Simulation summary

Calculations on Hg4La2Ba (space group No. 71) (in the unit cell of BaSr2Hg4) with HSE yield a calculated Eg of 0.00 eV.
Calculations on TiIrO4 (space group Cmmm) with BEEF-vdW (remark: doubtful: it includes the strain energy of another functional's geometry) yield a ΔE vs. I41md order of -2.655 meV atom⁻¹.
Calculations on PdFe (space group No. 221) with vdW-DF-cx (remark: not the ground state; without LO-TO splitting) yield an ω_max(Γ) of 180 1/cm.
With MACE-MPA-0 (machine-learned potential), we obtain for PtLi3NaO4 (space group No. 1) a transverse elastic wave velocity in the polycrystal of 2.252 km/s and a Debye temperature (elastic) of 325.6 K.
With PET-OMAD-S+D3(BJ) (machine-learned potential), we obtain for GaCdAgTe3 (space group No. 9) an incompressibility of 50 GPa.
With LDA, we obtain for GaCo3 (space group No. 63) (in the unit cell of Co3Si) a calculated Eg of 0.00 eV.
Calculations on BiGaS (space group No. 166) with LDA yield a density of states N(E) averaged over approximately EF ± 0.2 eV of 0.266 states/eV per atom.
Calculations on MoW3O12 (space group No. 47) ((010)-plane biaxial strain: -1.6%) with r2SCAN+rVV10 (remark: doubtful) yield an orientationally averaged effective hole mass (harmonic average) of 1.668 m0.
Calculations on Cu2Ag2EuBaGe4 (space group No. 21) (under uniaxial strain of +1% in the [001] direction) with GGA-PBEsol yield a net magnetization of 0.68 μB per atom.
Calculations on VGaSe4 (space group No. 2) with LDA yield a net magnetization of 0.00 μB per atom.
Calculations on Ni7Co2MoW2 (space group No. 12) ((010)-plane biaxial strain: -3%) with HSE yield a density of states N(E) averaged over approximately EF ± 0.4 eV of 0.572 states/eV per atom.
With DD-r2SCANH, we obtain for Xe (space group No. 194) (at 4 GPa) a calculated Eg of 9.35 eV. As measured, Xe (Fm-3m) at ambient pressure has a band gap of 9.3 eV (exciton series limit in absorption and reflection).
Calculations on Ni3CoFe (space group No. 63) with EAM (force field) yield an average volume per atom of 11.1 Å^3/atom.
With LDA+U, we obtain for CdMn3O4 (space group No. 166) an average volume per atom of 10.7 Å^3/atom.
With rVV10, we obtain for SiMnSe4 (space group No. 12) ((100)-plane biaxial strain: +0.5%) a density of states N(E) averaged over approximately EF ± 0.2 eV of 0.235 states/eV per atom, a spin polarisation near the Fermi level of -13.22 %, a maximum spin magnetic moment on a single atom of 2.853 μ_B, a strain energy Es of 0.365 meV atom⁻¹ and an average in-plane stress (tensile positive) of 0.574 GPa.
With HSE, we obtain for MgSiO3 post-perovskite (space group Cmcm) a calculated Eg of 7.10 eV. In experiments on MgSiO3 (enstatite, Pbca), the band gap is 8.8 eV (300 K, normal-incidence specular reflectance).
With rVV10, we obtain for Sr3As2O4Te2 (space group R-3m) a D_calc of 5.452 g/cc, an avg. NN distance rNN of 2.612 Å, a lattice parameter a of 3.750 Å, a cell parameter along the c axis of 54.90 Å and a mean distance d_avg of the 6 nearest atoms from the As site of 2.659 Å.
With LDA, we obtain for 3R graphite (C) (at 2 GPa) an average volume per atom of 8.0 Å^3/atom. Experimentally, C (R-3m) at ambient pressure has a volume of 8.74 Å³/atom (diffraction).
With HSE, we obtain for Rb2SBr4 (space group I4/mmm) (+1.5% shear strain between [100] and [001]) a calculated smallest direct gap of 3.180 eV, a strain energy Es of 0.146 meV atom⁻¹ and a shear stress of 0.075 GPa.
Calculations on SnH8 (space group No. 119) (at 1 GPa) with rev-vdW-DF2 yield a calculated smallest direct gap of 5.051 eV.
Calculations on Cs2Rb2KCuP2 (space group R-3m) with TASK yield a calculated smallest direct gap of 2.462 eV.
Calculations on Cr4Nb5 (space group No. 139) (in the unit cell of V5Cr4) with r²SCAN yield an avg. NN distance rNN of 2.464 Å and a mean distance d_avg of the 14 nearest atoms from the Nb site of 2.697 Å.
With GGA-PBEsol, we obtain for Tl2PtF6 (space group No. 164) (remark: doubtful: two programs disagree under PBEsol) an imaginary refractive index (193 nm) of 1.086.
With HSE, we obtain for SiC2N4 (space group Pn-3m) (+3% biaxial strain in the (001) plane) (remark: doubtful) an effective mass of electrons of 2.39 m0.
With MACE-MPA-0 (machine-learned potential), we obtain for TaNbSe5 (space group C2/m) a G_VRH of 18.10 GPa, a VRH Young's modulus of 44.50 GPa, a Hill-averaged Poisson ratio of 0.230, a polycrystalline longitudinal elastic wave velocity vl of 3.032 km/s, a transverse elastic wave velocity in the polycrystal of 1.796 km/s and a Debye temperature (elastic) of 194.4 K.
Calculations on LuBiC3N6 (space group R3) (+1% biaxial strain in the (0001) plane) with r²SCAN yield an effective mass of electrons of 1.24 m0.
With PET-OMAD-S (machine-learned potential), we obtain for NiAs-type NiS (under biaxial strain of -2.25% in the (0001) plane, other dimensions fixed) a strain energy Es of 12.60 meV atom⁻¹ and an average in-plane stress (tensile positive) of -7.382 GPa.
With r2SCAN+rVV10, we obtain for GeH4 (space group No. 63) (remark: doubtful: two programs disagree under rev-vdW-DF2) a shortest interatomic distance involving Ge of 2.281 Å.
With SevenNet-l3i5 (machine-learned potential), we obtain for NiCo2Mn (space group No. 119) (remark: without LO-TO splitting) an ω_max(Γ) of 291 1/cm.
With r²SCAN, we obtain for TiNi4Zn2Ge (space group Immm) a D_calc of 8.302 g/cc, an avg. NN distance rNN of 2.487 Å, a lattice parameter a of 5.813 Å, a cell parameter along the b axis of 5.996 Å and a cell parameter along the c axis of 11.16 Å.
Calculations on Zn3BeS3Se (space group No. 8) with r²SCAN yield a G_VRH of 39.13 GPa, a VRH Young's modulus of 100.8 GPa, a Hill-averaged Poisson ratio of 0.287, a polycrystalline longitudinal elastic wave velocity vl of 5.606 km/s and a transverse elastic wave velocity in the polycrystal of 3.062 km/s.
With MS1, we obtain for LaO2 (space group No. 141) an average volume per atom of 20.6 Å^3/atom.